CuAl2-type Mo2B by PET-OMAD-S (machine-learned potential) => mean atomic volume 11.9 Å3/atom [experimental value: volume = 12.15 Å³/atom (diffraction)]
CsCuBr2 (cesium copper bromide) (space group P4/nmm, no. 129) by PBEsol+D3(BJ) => mean atomic volume 28.5 Å3/atom
SnRb2ClBr5 (space group I4mm, no. 107) by DFT (r2SCAN) => mean atomic volume 33.7 Å3/atom
RbErS2 (space group R-3m), at 4 GPa by DFT (PBEsol) => mean atomic volume 24.2 Å3/atom [experimental value: RbErS2 (R-3m) at ambient pressure: volume = 26.67 Å³/atom (293 K, diffraction)]